First-principles data

## L12 TaRh3 (Pm-3m), +2.4% uniaxial strain along [001], other dimensions held
DFT (LDA) results
remark: without LO-TO splitting
highest-frequency Γ mode without LO–TO splitting: 220 cm^-1

## Mn2Hg2STe3 (R3m)
MACE-MPA-0 (machine-learned potential) results
remark: without LO-TO splitting
highest-frequency Γ mode without LO–TO splitting: 265 cm^-1

## tetragonal V3Se2 (vanadium selenide) (I4/mmm)
HSE06+D3(BJ) results
remark: without LO-TO splitting
highest-frequency Γ mode without LO–TO splitting: 406 cm^-1

## Mg2Zn2SnSiO8 (C2/m)
DFT (r2SCAN) results
remark: without LO-TO splitting
highest-frequency Γ mode without LO–TO splitting: 711 cm^-1

## 8H-zinc sulfide, -3.6% biaxial strain in the (10-10) plane, other dimensions held
MACE-MPA-0 (machine-learned potential) results
remark: without LO-TO splitting
highest-frequency Γ mode without LO–TO splitting: 360 cm^-1
experiment: unstrained ZnS (F-43m): highest zone-centre phonon 277 cm⁻¹ (Raman scattering at room temperature)

## cubic perovskite strontium metasilicate, at 15 GPa
DFT (r2SCAN) results
remark: without LO-TO splitting
highest-frequency Γ mode without LO–TO splitting: 711 cm^-1

## orthorhombic Sc2HfTe4 (scandium hafnium telluride) (Cmmm), +2% biaxial strain in the (001) plane, other dimensions held
SevenNet-0 (machine-learned potential) results
remark: without LO-TO splitting
highest-frequency Γ mode without LO–TO splitting: 170 cm^-1

## hexagonal intermetallic Sr2PtAl2Ga (P-6m2)
MACE-MPA-0 (machine-learned potential) results
remark: without LO-TO splitting
highest-frequency Γ mode without LO–TO splitting: 274 cm^-1

## Sn2Ge3S2Se3 (R3m), at 0.5 GPa
PET-OMat-S (machine-learned potential) results
remark: without LO-TO splitting
highest-frequency Γ mode without LO–TO splitting: 252 cm^-1

## rhombohedral Ga3AlBP5 (R3m), -1.5% uniaxial strain along [11-20]
DFT (r2SCAN) results
remark: without LO-TO splitting
highest-frequency Γ mode without LO–TO splitting: 709 cm^-1

## monoclinic Pb4Se2STe (Cm), +1% uniaxial strain along [001]
hybrid DFT (HSE06) results
remark: without LO-TO splitting
highest-frequency Γ mode without LO–TO splitting: 169 cm^-1

## Ta2NbB6 (P6/mmm)
DFT-PBEsol results
remark: without LO-TO splitting
highest-frequency Γ mode without LO–TO splitting: 838 cm^-1

## hexagonal titanium monoselenide (P-6m2)
hybrid DFT (HSE06) results
remark: without LO-TO splitting
highest-frequency Γ mode without LO–TO splitting: 301 cm^-1

## triclinic SiAsS (P-1), +1.2% uniaxial strain along [100]
rVV10 results
remark: without LO-TO splitting
highest-frequency Γ mode without LO–TO splitting: 500 cm^-1

## trigonal Mg2EuAs2 (magnesium europium arsenide) (P-3m1)
DFT-PBEsol results
remark: without LO-TO splitting
highest-frequency Γ mode without LO–TO splitting: 272 cm^-1

## rhombohedral NiSnF6 (nickel tin fluoride) (R-3)
MACE-MPA-0 (machine-learned potential) results
remark: without LO-TO splitting
highest-frequency Γ mode without LO–TO splitting: 595 cm^-1

## tetragonal intermetallic Mg4PdTl (I422)
DFT (r2SCAN) results
remark: without LO-TO splitting
highest-frequency Γ mode without LO–TO splitting: 258 cm^-1

## Sn3S2Se4 (P3m1), +0.5% uniaxial strain along [0001]
SevenNet-l3i5+D3(BJ) (machine-learned potential) results
remark: without LO-TO splitting
highest-frequency Γ mode without LO–TO splitting: 298 cm^-1

## orthorhombic Ta2TiVC4 (tantalum titanium vanadium carbide) (Pmm2)
DFT-PBEsol results
remark: without LO-TO splitting
highest-frequency Γ mode without LO–TO splitting: 703 cm^-1

## cubic intermetallic RuCu2Ti (F-43m)
DFT (r2SCAN) results
remark: without LO-TO splitting
highest-frequency Γ mode without LO–TO splitting: 236 cm^-1

## monoclinic Ga2B2AsBi3 (C2)
SevenNet-0 (machine-learned potential) results
remark: doubtful: it relaxed to a cell whose proportions differ from the given one's by over 8%; without LO-TO splitting
highest-frequency Γ mode without LO–TO splitting: 589 cm^-1

## trigonal WTa2S5Te (P3m1)
rVV10 results
remark: without LO-TO splitting
highest-frequency Γ mode without LO–TO splitting: 394 cm^-1

## monoclinic In2Ti2O7 (indium titanium oxide) (C2/m), -2% biaxial strain in the (001) plane
DFT (r2SCAN) results
remark: without LO-TO splitting
highest-frequency Γ mode without LO–TO splitting: 906 cm^-1

## hexagonal NaAgLiSb (sodium silver lithium antimonide) (P6_3mc), +1% biaxial strain in the (0001) plane
DFT (r2SCAN) results
remark: without LO-TO splitting
highest-frequency Γ mode without LO–TO splitting: 314 cm^-1